Simulation summary

tungstenite (tungsten disulfide) in #194 was studied in r2SCAN+D3(BJ), where its minimum optical phonon frequency ω_min at the Γ point (imaginary modes negative) equals 26.01 1/cm, its average lattice thermal conductivity at 300 K equals 133.5 W/(m K), its κ_ph(300 K) perpendicular to the c axis equals 198.4 W/(m K), its lattice thermal conductivity in the c direction at 300 K equals 3.697 W/(m K) and its isotropic average of the lattice thermal conductivity tensor at 300 K in the absence of isotopic disorder equals 185.0 W/(m K). In the lab, WS2 (P63/mmc) shows a thermal conductivity of 53 W/(m K) (bilayer), a thermal conductivity of 124 W/(m K) (in the basal plane, 295 K) and a thermal conductivity of 1.7 W/(m K) (along c, 295 K). Within r²SCAN, BeHg4Se5 in #82 (+1% biaxial strain parallel to (001)) is found to have a minimum optical phonon frequency ω_min at the Γ point (imaginary modes negative) of 22.49 1/cm. ordered AlP0.2Sb0.8 in #82 was studied in r²SCAN, where its minimum optical phonon frequency ω_min at the Γ point (imaginary modes negative) equals 88.72 1/cm, its average lattice thermal conductivity at 300 K equals 33.94 W/(m K), its κ_ph(300 K) perpendicular to the c axis equals 33.92 W/(m K), its lattice thermal conductivity in the c direction at 300 K equals 33.98 W/(m K) and its isotropic average of the lattice thermal conductivity tensor at 300 K in the absence of isotopic disorder equals 34.71 W/(m K). Within PET-OMAD-S (machine-learned potential), NbCuNi6 in Cmmm (-3% biaxial strain in the (001) plane) is found to have a minimum optical phonon frequency ω_min at the Γ point (imaginary modes negative) of 121.9 1/cm. ScMn5 in #216 was studied in PBEsol (remark: not the ground state), where its minimum optical phonon frequency ω_min at the Γ point (imaginary modes negative) equals 142.4 1/cm. ordered GaP0.6Sb0.4 in #160 (under biaxial strain of +3% in the (11-20) plane, other dimensions fixed) was studied in PBEsol, where its minimum optical phonon frequency ω_min at the Γ point (imaginary modes negative) equals 39.12 1/cm. TaN2F4 in #2 (uniaxial [001] strain of -3%) was studied in rVV10, where its minimum optical phonon frequency ω_min at the Γ point (imaginary modes negative) equals 31.26 1/cm. TiMo3B4 in #25 was studied in HSE06, where its minimum optical phonon frequency ω_min at the Γ point (imaginary modes negative) equals 164.0 1/cm. MgPbSeS in I41md (on the lattice of MgCdSeS) was studied in PBEsol, where its minimum optical phonon frequency ω_min at the Γ point (imaginary modes negative) equals 38.81 1/cm. LuCuSi in #186 (+3% biaxial strain parallel to (0001)) was studied in PET-OMat-S (machine-learned potential), where its minimum optical phonon frequency ω_min at the Γ point (imaginary modes negative) equals 93.55 1/cm. Within HSE06, Au2AgZn in #123 (at a pressure of 9 GPa) is found to have a minimum optical phonon frequency ω_min at the Γ point (imaginary modes negative) of 77.19 1/cm. CaMg3H4P4 in #3 was studied in MACE-MPA-0 (machine-learned potential) (remark: doubtful: it relaxed to a cell whose proportions differ from the given one's by over 8%), where its minimum optical phonon frequency ω_min at the Γ point (imaginary modes negative) equals 85.10 1/cm. Nb2Pt in #140 was studied in PBEsol, where its minimum optical phonon frequency ω_min at the Γ point (imaginary modes negative) equals 89.87 1/cm, its basal-plane ρ_e-ph at 300 K equals 63.54 μΩ cm, its c-axis electron-phonon resistivity at 300 K equals 51.91 μΩ cm, its electron-phonon interaction constant lambda equals 0.609 and its electronic mean free path at T = 300 K equals 2.425 nm. Within LDA, Al4SnSiTe2 in #82 is found to have a minimum optical phonon frequency ω_min at the Γ point (imaginary modes negative) of 67.13 1/cm. D019 Ti3Sn in #194 was studied in r²SCAN, where its minimum optical phonon frequency ω_min at the Γ point (imaginary modes negative) equals 80.60 1/cm. LaCoGa5 in #123 was studied in vdW-DF2, where its minimum optical phonon frequency ω_min at the Γ point (imaginary modes negative) equals 67.80 1/cm. Within r²SCAN, CaAuLi in #44 (at a pressure of 1.5 GPa) is found to have a minimum optical phonon frequency ω_min at the Γ point (imaginary modes negative) of 54.56 1/cm. Pt3TeS2Se3 in #8 (uniaxial [010] strain of -2%) was studied in r2SCAN+D3(BJ), where its minimum optical phonon frequency ω_min at the Γ point (imaginary modes negative) equals 66.94 1/cm. Zr2TaRu6In3 in Cmmm was studied in PBEsol, where its minimum optical phonon frequency ω_min at the Γ point (imaginary modes negative) equals 107.4 1/cm. Ba2LaRuO6 in #148 (uniaxial [0001] strain of +2%) was studied in r²SCAN (remark: not the ground state), where its minimum optical phonon frequency ω_min at the Γ point (imaginary modes negative) equals -37.64 1/cm. ordered GaP0.5Sb0.5 in #160 (lattice parameters set to In2PSb values) was studied in PET-OMAD-S+D3(BJ) (machine-learned potential), where its minimum optical phonon frequency ω_min at the Γ point (imaginary modes negative) equals 42.45 1/cm. BaTiNb2O8 in #164 was studied in PBEsol, where its minimum optical phonon frequency ω_min at the Γ point (imaginary modes negative) equals -38.15 1/cm, its average electronic part of the relative permittivity equals 4.228, its long-wavelength refractive index n_∞ averaged over polarisation directions equals 2.056 and its n_e − n_o equals -0.074. Rb2SnH6 in Fm-3m was studied in PBEsol, where its minimum optical phonon frequency ω_min at the Γ point (imaginary modes negative) equals 77.89 1/cm. Within r²SCAN, Cs2Rb2K3NaS4 in Fmm2 is found to have a minimum optical phonon frequency ω_min at the Γ point (imaginary modes negative) of 39.67 1/cm, an average electronic part of the relative permittivity of 3.303 and a long-wavelength refractive index n_∞ averaged over polarisation directions of 1.817. Within r²SCAN, Ga2Sb2TeS3Se2 in #1 (lattice parameters set to Ga2Al2TeS3Se2 values) is found to have a minimum optical phonon frequency ω_min at the Γ point (imaginary modes negative) of 40.06 1/cm. n = 3 Ruddlesden–Popper Sr4Ti3O10 (under biaxial strain of +1% in the (001) plane, other dimensions fixed) was studied in PBEsol, where its minimum optical phonon frequency ω_min at the Γ point (imaginary modes negative) equals -95.13 1/cm, its average electronic part of the relative permittivity equals 5.657, its long-wavelength refractive index n_∞ averaged over polarisation directions equals 2.378 and its n_e − n_o equals -0.043. In experiments on unstrained Sr4Ti3O10 (I4/mmm), the electronic permittivity is 4.7 (powder, infrared reflectivity fit). CuHg2GaSe4 in #82 (+2.25% [110]/[001] shear strain) was studied in PBEsol, where its minimum optical phonon frequency ω_min at the Γ point (imaginary modes negative) equals 29.55 1/cm. ordered Hf0.5Zr0.5O2 in #119 (-1.5% biaxial strain parallel to (001)) was studied in r²SCAN, where its minimum optical phonon frequency ω_min at the Γ point (imaginary modes negative) equals 121.8 1/cm, its average lattice thermal conductivity at 300 K equals 10.32 W/(m K), its κ_ph(300 K) perpendicular to the c axis equals 12.87 W/(m K), its lattice thermal conductivity in the c direction at 300 K equals 5.212 W/(m K) and its isotropic average of the lattice thermal conductivity tensor at 300 K in the absence of isotopic disorder equals 10.37 W/(m K). Within r²SCAN, RbIF6 in #166 is found to have a minimum optical phonon frequency ω_min at the Γ point (imaginary modes negative) of -96.33 1/cm, an average electronic part of the relative permittivity of 2.286, a long-wavelength refractive index n_∞ averaged over polarisation directions of 1.512 and a n_e − n_o of 0.031. Within AM05, Au2In in #139 is found to have a minimum optical phonon frequency ω_min at the Γ point (imaginary modes negative) of 83.43 1/cm. anti-ThCr2Si2-type La2BiO2 (+0.8% biaxial strain parallel to (001)) was studied in SevenNet-l3i5 (machine-learned potential), where its minimum optical phonon frequency ω_min at the Γ point (imaginary modes negative) equals 51.45 1/cm. SrCaAuSb in #216 (uniaxial [100] strain of +1.5%) was studied in PET-OMAD-S (machine-learned potential), where its minimum optical phonon frequency ω_min at the Γ point (imaginary modes negative) equals 37.98 1/cm.